First-principles data

When InAlBi<sub>2</sub> (space group R-3m) is calculated with PET-OMAD-S (machine-learned potential), the volume is 27.7 Å³ per atom.

When AgBr (Fm-3m) is measured, the volume is 24.04 Å³/atom (diffraction). We ran PBE+D4 on rock-salt AgBr and found that its volume is 23.7 Å³ per atom.

When TiNbCrN<sub>3</sub> (space group P-3m1) (P-3m1 site ordering, fraction of unlike pairs = 33%) is calculated with r2SCAN, the theoretical band gap is 0.00 eV.

When Mn3Ga (space group Pm-3n) is calculated with PET-OMat-S (machine-learned potential), the volume is 11.6 Å³ per atom.